Crystal, Symmetry, Case, experimental value, Functional, Remark, Computed VBM–CBM gap [eV]
Gd2BiO2, I4/mmm, +0.5% uniaxial strain along [001], -, DFT-PBEsol, -, 0.00
orthorhombic Ti6Nb2VZn3, Cmmm, -, -, DFT-HSE06, -, 0.00
orthorhombic V6Cu3Ag, Amm2, -, -, DFT-PBEsol, -, 0.00
orthorhombic BaPtSnGe2, Fmm2, -, -, DFT-HSE06, -, 0.00
orthorhombic Cd4HgS3Se2, Imm2, -, -, DFT-HSE06, -, 1.40
rhombohedral ordered Cd0.25Hg0.75Te, R3m, at 1 gigapascals, -, r2SCAN+D3(BJ)-ATM, -, 0.00
hexagonal CsY2TlSe4, P-6m2, "under uniaxial strain of +1% in the [0001] direction, other dimensions fixed", -, DFT-HSE06, -, 2.39
orthorhombic GaAlNAs, P222_1, -, -, N12-SX, -, 0.00
CdSb-type ZnAs, -, at 4 gigapascals, ZnAs (Pbca) at ambient pressure: band gap 0.9 eV (diffuse reflectance), DFT-PBEsol, -, 0.39
CsRbHgTe, F-43m, -, -, B3LYP, -, 2.83
orthorhombic BaIrO2, Cmcm, -, -, DFT-HSE06, "doubtful: the run may have ended in a false, metastable or unconverged electronic or spin state", 0.00
cubic Mg4SnSiO8, F-43m, -, -, DD-r2SCANH, -, 6.84
tetragonal AgGa4AlS8, P-42m, keeping the AgGa4AlSe8 lattice, -, r2SCAN+SOC, -, 1.25
tetragonal BaTl2Te4, P4/nbm, -, -, r2SCAN50, -, 2.08
NiAs-type BaO, P6_3/mmc, -, BaO (Fm-3m): band gap 3.95 eV, evGW0@PBEsol, -, 3.83
MgVBr4, P2/m, -, -, evGW@r2SCAN, -, 4.77
monoclinic AlB3PAs3, Pm, -, -, SCAN, doubtful: the gap is so narrow that the bands may be crossed or inverted, 0.08
monoclinic PtSeSO8, Cm, "biaxial ε∥ = -1.6%, (010) plane", -, r2SCAN+D3(BJ), -, 2.28
cubic RhAsTe, P2_13, -, -, DFT-HSE06, -, 1.02
rhombohedral Sc2GeSe4, R-3m, -, -, rVV10, -, 0.00
trigonal ordered LiSe0.75S0.25, P3m1, [0001]–[11-20] shear strain: +3.6%, -, DD-r2SCANH, -, 1.72
TaNb2S6, Cm, -, -, HSE06+D3(BJ), -, 0.00
hexagonal perovskite Ba5Ta4O15, -, uniaxial strain ∥ [1-100]: +0.8%, "unstrained Ba5Ta4O15 (P-3m1): band gap 4.5 eV (powder, diffuse reflectance)", DFT-r2SCAN, -, 3.60
Ruddlesden-Popper Ba2SnO4, I4/mmm, +1.5% uniaxial strain along [100], -, DD-r2SCANH, -, 5.25
cubic TiTaNb2, F-43m, -, -, r2SCAN+SOC, -, 0.00
LaSeO3H, P21/m, on the lattice of LaSeO3F, -, DFT-HSE06, -, 4.23
NbIrCu4, F-43m, -, -, DFT-HSE06, -, 0.00
cubic BaPdF6, Fm-3m, -, -, GW (G0W0@r2SCAN), -, 6.47
3R-TaSe2, R3m, -, "band gap 0 eV (a metal, no gap)", rev-vdW-DF2, -, 0.00
trigonal Ba3Ga3Ge2SbO14, P321, -, -, DFT-HSE06, -, 4.99
AuCuHgSiS4, I-4, -, -, DFT (LDA), -, 0.15
cubic Ba2ZrTiO6, Fm-3m, -, "Ba2ZrTiO6 (alloy, Pm-3m): band gap 3.3 eV (diffuse reflectance)", DD-RSH-CAM, -, 4.99